Simulation summary

monoclinic CaO<sub>4</sub>W in #13 | vdW-DF-cx | V/N: 12.6 Å3/atom [measured: CaO4W (I41/a): volume = 13.03 Å³/atom (diffraction)]
trigonal H<sub>2</sub>In<sub>2</sub>Sr in #164 | HSEsol | V/N: 18.9 Å3/atom
tetragonal AlAs<sub>4</sub>GaMgSn in #82, P = 1 GPa | r²SCAN | V/N: 24.7 Å3/atom
orthorhombic Al<sub>2</sub>MgO<sub>4</sub> in #63 | r2SCAN0 | V/N: 8.3 Å3/atom [measured: Al2MgO4 (Fd-3m): volume = 9.45 Å³/atom (diffraction)]
tetragonal BeGeK<sub>2</sub>Te<sub>4</sub> in #82, +1% equibiaxial strain in (001) | LDA | V/N: 31.1 Å3/atom
hexagonal CrIr<sub>3</sub>Mn<sub>3</sub>V in #187 | HISS | V/N: 12.4 Å3/atom
LuCu4In in F-43m, +3.6% biaxial strain in the (001) plane | GGA-PBEsol | V/N: 15.3 Å3/atom
trigonal Cl<sub>6</sub>PbRbSb in #149, P = 1.5 GPa | PET-OMat-S (machine-learned potential) | V/N: 33.3 Å3/atom